Computed values

FeB-type YPt in Pnma was studied in GGA-PBE (remark: doubtful: it includes the strain energy of another functional's geometry), where its E_f equals -1.23 eV per atom. When it is measured, the formation enthalpy is -208 kJ/mol, or -1.078 eV/atom (powder, direct synthesis calorimetry at 1473 K). GaAlP2 in Cm was studied in GGA-PBE (remark: doubtful: it includes the strain energy of another functional's geometry), where its E_f equals -0.51 eV per atom. Sn4S5Se3 in R3m was studied in GGA-PBEsol, where its E_f equals -0.40 eV per atom. Within r²SCAN, MgGeTiSnO6 in R3 is found to have an E_f of -2.26 eV per atom. Within MACE-MPA-0 (machine-learned potential), MoCrSiGe in P21 is found to have an E_f of -0.22 eV per atom. Within WC, indium gallium aluminum phosphide (InGaAlP3) in Cm (remark: doubtful: it includes the strain energy of another functional's geometry) is found to have an E_f of -0.39 eV per atom. Within GGA-PBEsol, ZrTa7C8 in P2/m is found to have an E_f of -0.71 eV per atom. Sn3GeS4Se4 in P3m1 was studied in PET-OMat-S+D3(BJ) (machine-learned potential), where its E_f equals -0.38 eV per atom. NiCuAl2 in P4/mmm was studied in DFT-LDA (remark: doubtful: it includes the strain energy of another functional's geometry), where its E_f equals -0.48 eV per atom. HfZr3C2N2 in Cmmm was studied in r²SCAN (remark: doubtful: it includes the strain energy of another functional's geometry), where its E_f equals -1.60 eV per atom. SrZrPd2Sb2 in R3m was studied in GGA-PBEsol, where its E_f equals -0.87 eV per atom. yttrium niobium oxide (YNbO4) in P2/c was studied in GGA-PBE, where its E_f equals -3.21 eV per atom. Within PET-OMat-S (machine-learned potential), magnesium mercury zinc telluride (Mg2HgZn2Te5) in R3m is found to have an E_f of -0.55 eV per atom. VFeSb in F-43m was studied in PET-OMat-S (machine-learned potential), where its E_f equals -0.20 eV per atom. Within rSCAN, lanthanum niobium oxide (La3NbO7) in Cmcm (remark: doubtful: it includes the strain energy of another functional's geometry) is found to have an E_f of -3.65 eV per atom. Al5GaNP2As3 in Cm was studied in DFT-LDA, where its E_f equals -0.49 eV per atom.